Computed values

Task: estimate the HSE06 hybrid DFT result for CsClF6 (R-3).
Answer: cell volume per atom 18.3 Å^3/atom

Q: What does GAM give for Ga2AlAs2Sb (P3m1)?
A: The cell volume per atom is 26.8 Å^3/atom.

Q: What does r2SCAN meta-GGA give for Zn2Mg3S2Te3 (Imm2, no. 44)?
A: The cell volume per atom is 27.2 Å^3/atom.

Task: estimate the PET-OMat-S (machine-learned potential) result for Sn3GeSi2 (C222).
Answer: cell volume per atom 28.7 Å^3/atom

Q: What does optB88-vdW give for ZnCdCs2F6 (Fm-3m, no. 225)?
A: The cell volume per atom is 16.8 Å^3/atom.

Q: What does vdW-DF2 give for ZnCsP (P-6m2, no. 187) (-2.4% uniaxial deformation along [1-100])?
A: The cell volume per atom is 30.2 Å^3/atom.

Task: estimate the BEEF-vdW result for Sc3Zn2In (P4/mmm).
Answer: cell volume per atom 20.2 Å^3/atom

Q: What does HSE06 hybrid DFT give for HgCdBeS3 (P3m1, no. 156)?
A: The cell volume per atom is 21.8 Å^3/atom.

Q: What does MACE-MPA-0 (machine-learned potential) give for Ag2Tl2SeS (Ima2, no. 46)?
A: The cell volume per atom is 25.5 Å^3/atom.

Q: What does SCAN give for rocksalt GeSe (Fm-3m, no. 225)?
A: The cell volume per atom is 22.1 Å^3/atom.
Measurements on GeSe (Pnma) find a volume of 22.57 Å³/atom (diffraction).

Task: estimate the r2SCAN meta-GGA result for TiNa2In3O6 (C2/m, no. 12).
Answer: cell volume per atom 15.1 Å^3/atom

Task: estimate the HSE06 hybrid DFT result for ScSrBaSbO6 (R3, no. 146).
Answer: cell volume per atom 13.5 Å^3/atom

Q: What does SG4 give for Pb4CdSeTe4 (Imm2, no. 44)?
A: The cell volume per atom is 31.6 Å^3/atom.

Q: What does r2SCAN meta-GGA give for V2P (Pnma)?
A: The cell volume per atom is 12.6 Å^3/atom.

Task: estimate the DFT (PBEsol) result for MgPb4SSe4 (I4/m).
Answer: cell volume per atom 26.3 Å^3/atom

Task: estimate the HSE06 hybrid DFT result for TaAsSe (Immm, no. 71).
Answer: cell volume per atom 18.6 Å^3/atom

Task: estimate the rev-vdW-DF2 result for Ba5Se2I6 (C2/m, no. 12).
Answer: cell volume per atom 45.5 Å^3/atom

Task: estimate the rVV10 result for Mo2SSe3 (Pmm2, no. 25).
Answer: cell volume per atom 20.6 Å^3/atom

Task: estimate the PET-MAD-S 1.6 (machine-learned potential) result for LiGe2P3 (Cc).
Answer: cell volume per atom 20.4 Å^3/atom

Task: estimate the Stillinger-Weber (force field) result for Cd5S4Se (R3m, no. 160).
Answer: cell volume per atom 25.4 Å^3/atom

Task: estimate the DFT (PBEsol) result for Zr2Te (Cmcm, no. 63) (-3% equibiaxial strain in (010)).
Answer: cell volume per atom 20.8 Å^3/atom

Task: estimate the GFN1-xTB (tight binding) result for ZnPb3Te4 (P-43m, no. 215).
Answer: cell volume per atom 40.1 Å^3/atom

Task: estimate the PET-OMat-S (machine-learned potential) result for InPt2 (P63/mmc, no. 194) (pressure: 5 GPa).
Answer: cell volume per atom 16.9 Å^3/atom

Q: What does PET-OMat-S (machine-learned potential) give for InBaP (P63/mmc, no. 194)?
A: The cell volume per atom is 30.7 Å^3/atom.